Experimentally, CdS (F-43m) has a highest zone-centre phonon of 246 cm⁻¹ (film, 4.1 nm, 100 K, in situ resonant Raman). rock-salt CdS in Fm-3m (+1% biaxial strain in the (110) plane, other dimensions held) was studied in DFT-LDA (remark: without LO-TO splitting), where its top zone-centre optical mode equals 137 cm⁻¹.
Within DFT-LDA, Nb3 Ta4 in P6/mmm, No. 191 (biaxial ε∥ = -2.4%, (0001) plane) is found to have a density of states within about 0.2 eV of the Fermi energy of 0.859 states/eV per atom.
Within DFT (PBEsol), Al1 Ba1 Ga1 Se6 Si1 in P1, No. 1 is found to have a speed of sound (shear waves, polycrystal) of 1.793 km/s and a ΘD (elastic) of 201.6 K.
Within hybrid DFT (HSE06), N1 O1 Ti4 in P2/m, No. 10 is found to have a calculated bandgap of 0.0 eV.
Within DFT (PBEsol), cubic perovskite BaMoO3 in Pm-3m, No. 221 (+1% strain applied along the [001] axis) is found to have a density of states within about 0.2 eV of the Fermi energy of 0.369 states/eV per atom, a strain energy per atom of 0.578 meV per atom and a stress along the uniaxial loading direction (positive for tension) of 1.816 GPa.
Within DFT (PBEsol), C1 N2 Ta2 Ti1 in P-3m1, No. 164 is found to have a bulk modulus B of 325 GPa.
Ga2B2AsBi3 in C2 was studied in DFT (PBEsol), where its cell volume per atom equals 23 Å^3/atom.
N4 Nb2 Ti1 Zr1 in P3m1, No. 156 was studied in hybrid DFT (HSE06), where its density of states within about 0.2 eV of the Fermi energy equals 0.222 states/eV per atom.
Within r2SCAN+rVV10, MnCo4Ga3 in R-3m (-2.4% biaxial strain in the (0001) plane) is found to have a cell volume per atom of 11 Å^3/atom.
Within DFT (r2SCAN), Cu1 Ni1 P1 in F-43m, No. 216 is found to have a total EPC strength λ of 0.340 and a 300 K electron mean free path of 8.443 nm.
Within DFT-LDA, Au1 Co2 Sn2 in P3m1, No. 156 (under an applied pressure of 3 GPa) is found to have a magnetic moment of 0.1 μ_B/atom.
Within hybrid DFT (HSE06), Ge2 La1 Mn2 N1 in Cmmm, No. 65 (biaxial ε∥ = +2%, (001) plane) is found to have a magnetic moment of 0.0 μ_B/atom.
Within DFT (r2SCAN), Ni4BP in P4/mmm is found to have a cell volume per atom of 11 Å^3/atom.
Within PET-OMAD-S (machine-learned potential), Cs1 Cu1 S1 in P6_3/mmc, No. 194 is found to have a formation enthalpy of -0.7 eV/atom.
Cu2 Pt1 Sn2 in P-6m2, No. 187 was studied in rVV10, where its density of states within about 0.2 eV of the Fermi energy equals 0.342 states/eV per atom.
As1 S2 Sb2 in C2/m, No. 12 (under an applied pressure of 2 GPa) was studied in optB88-vdW, where its density of states within about 0.2 eV of the Fermi energy equals 0.016 states/eV per atom.